DFT results

NbTaC (P3m1, no. 156) was studied in DFT (r2SCAN), where its volume equals 14 Å³ per atom.
zinc-blende AlP (F-43m) was studied in DFT-PBEsol, where its volume equals 20 Å³ per atom.
Within DFT (LDA), TiNi2Sn (Fm-3m) is found to have a volume of 13 Å³ per atom. As measured, it has a volume of 14.11 Å³/atom (diffraction).
zincblende BeSe (F-43m, no. 216) was studied in rSCAN, where its volume equals 17 Å³ per atom.
Within MACE-MPA-0 (machine-learned potential), cubic antiperovskite AuK3O (under 1.5 GPa) is found to have a volume of 27 Å³ per atom. Experiment gives AuK3O (Pm-3m) at ambient pressure a volume of 28.78 Å³/atom (diffraction).
Within rigid-ion Morse (force field), ordered Mg0.5Zn0.5O (P3m1, no. 156) is found to have a volume of 12 Å³ per atom.
Within optB86b-vdW, zincblende Si0.5Ge0.5 is found to have a volume of 22 Å³ per atom.
Within PET-OMat-S (machine-learned potential), rocksalt SrS (Fm-3m, no. 225) (under 8 GPa) is found to have a volume of 25 Å³ per atom. In the lab, SrS (Fm-3m) at ambient pressure shows a volume of 27.14 Å³/atom (diffraction).
Within RPBE, Al2Ni (P-3m1, no. 164) is found to have a volume of 14 Å³ per atom.
NaCl-type CaS (under uniaxial strain of -1.2% in the [001] direction) was studied in PET-OMAD-S (machine-learned potential), where its volume equals 22 Å³ per atom. As measured, unstrained CaS (Fm-3m) has a volume of 23.03 Å³/atom (diffraction).
Within DFT (LDA), Pb2Ni3O2 (R-3m, no. 166) is found to have a volume of 15 Å³ per atom.
AlB2-type HfB2 (P6/mmm, no. 191) was studied in DFT-PBE, where its volume equals 10 Å³ per atom. When it is measured, the volume is 9.90 Å³/atom (diffraction).
Within SevenNet-l3i5 (machine-learned potential), Zr2TaC2N (P-3m1) is found to have a volume of 12 Å³ per atom.
Within PW91, ReW (Pm-3m, no. 221) is found to have a volume of 16 Å³ per atom.
WC-type TaN (under uniaxial strain of +1.5% in the [0001] direction) was studied in DFT (r2SCAN), where its volume equals 11 Å³ per atom. Measurements on unstrained TaN (P-6m2) find a volume of 10.78 Å³/atom (diffraction).
Within DFT-PBEsol, AlMoTaTi (P4mm, no. 99) is found to have a volume of 16 Å³ per atom.
TiAl (P63/mmc, no. 194) was studied in DFT-PBEsol, where its volume equals 16 Å³ per atom.
Within SCAN, YP6 (Pm-3m, no. 221) is found to have a volume of 26 Å³ per atom.
Within PW91, Al2Ru3Nb (P-3m1, no. 164) is found to have a volume of 14 Å³ per atom.
Within PW91, ZrHf2C2N (P-3m1, no. 164) is found to have a volume of 13 Å³ per atom.
Within DFT (LDA), Al2BP3 (P3m1, no. 156) is found to have a volume of 17 Å³ per atom.
ordered AlAs0.5P0.5 (R-3m, no. 166) was studied in DFT (r2SCAN), where its volume equals 17 Å³ per atom.
MgK2F4 (I4/mmm, no. 139) was studied in DFT-PBEsol, where its volume equals 15 Å³ per atom.
GaN was studied in r2SCAN+rVV10, where its volume equals 11 Å³ per atom. Measurements on it find a volume of 11.52 Å³/atom (diffraction).